- orthorhombic AlNbMoO6 (space group Cmmm, no. 65): r²SCAN+rVV10 bulk modulus 254 GPa
- YSAG (Y3Sc2Al3O12): r²SCAN bulk modulus 171 GPa
- monoclinic ordered CdGa0.5Al0.5AsS (space group P21, no. 4): r²SCAN bulk modulus 65 GPa
- monoclinic Ti4NbOs (space group C2/m, no. 12): r²SCAN bulk modulus 159 GPa
- Ti8C2N3 (space group R-3m): r²SCAN bulk modulus 199 GPa
- HgCrO4 (space group C2/c): r²SCAN+U bulk modulus 34 GPa
- trigonal ordered Cs0.5Li0.5Mg3B7F28 (space group P-3, no. 147): r²SCAN bulk modulus 4 GPa
- triclinic CeMgSc4Nb6O24 (space group P-1, no. 2): r²SCAN bulk modulus 162 GPa
- monoclinic Fe2O3 (space group C2/m, no. 12): r²SCAN bulk modulus 75 GPa [measured: Fe2O3 (corundum type, R-3c): bulk modulus 219 GPa (single crystal, 300 K, single-crystal X-ray diffraction)]
- trigonal ZnAlCrS4 (space group P3m1, no. 156): r²SCAN bulk modulus 54 GPa
- triclinic Sr2CuO2(O2) (space group P-1, no. 2): r²SCAN+U+rVV10 bulk modulus 83 GPa
- Cr2Ti2O7 (space group P-1): r²SCAN+U bulk modulus 205 GPa
- tetragonal NbMo3B5 (space group I41/amd, no. 141): r²SCAN bulk modulus 318 GPa
- cubic Mg4Ir7Ge6 (space group Im-3m, no. 229): r²SCAN bulk modulus 177 GPa
- hexagonal LiGa2SbSe2 (space group P63mc, no. 186): r²SCAN+rVV10 bulk modulus 45 GPa
- triclinic Sn2GeF6 (space group P-1, no. 2): r²SCAN bulk modulus 15 GPa
- tetragonal Tl2CdSiS4 (space group I-42m, no. 121): r²SCAN bulk modulus 32 GPa
- HfTaNbC3 (space group Imm2): r²SCAN bulk modulus 299 GPa
- tetragonal Ru2GaGe (space group P4/mmm, no. 123): r²SCAN bulk modulus 230 GPa
- AuSbO4 (space group P2/m): r²SCAN+rVV10 bulk modulus 74 GPa
- cubic Sr3LaH9 (space group Pm-3m, no. 221): r²SCAN bulk modulus 43 GPa
- tetragonal GaTi4Ge3Te4 (space group P-42m, no. 111): r²SCAN bulk modulus 70 GPa
- trigonal Sr3Al3Ge2SbO14 (space group P321, no. 150): r²SCAN bulk modulus 109 GPa
- orthorhombic CrNb14O15 (space group Pmmm, no. 47): r²SCAN bulk modulus 254 GPa
- trigonal Ac4CdP4Te (space group P3m1, no. 156): r²SCAN bulk modulus 60 GPa
- triclinic MoSn16Ge15Si31As (space group P1, no. 1): r²SCAN bulk modulus 72 GPa
- monoclinic ordered Ge0.875Si0.125O2 (space group P2, no. 3): r²SCAN bulk modulus 20 GPa
- YSbO3 (space group P21/c): r²SCAN bulk modulus 34 GPa
- orthorhombic BAsO4 (space group C2221, no. 20): r²SCAN bulk modulus 51 GPa [measured: BAsO4 (I-4): bulk modulus 49 GPa (powder, high-pressure X-ray diffraction)]
- monoclinic ordered Mg0.4Cd0.2Zn0.4S (space group Pm, no. 6): r²SCAN bulk modulus 66 GPa
- CsErS2 (space group P63/mmc): r²SCAN+rVV10 bulk modulus 49 GPa
- Ti2BP (space group P63/mmc): r²SCAN bulk modulus 163 GPa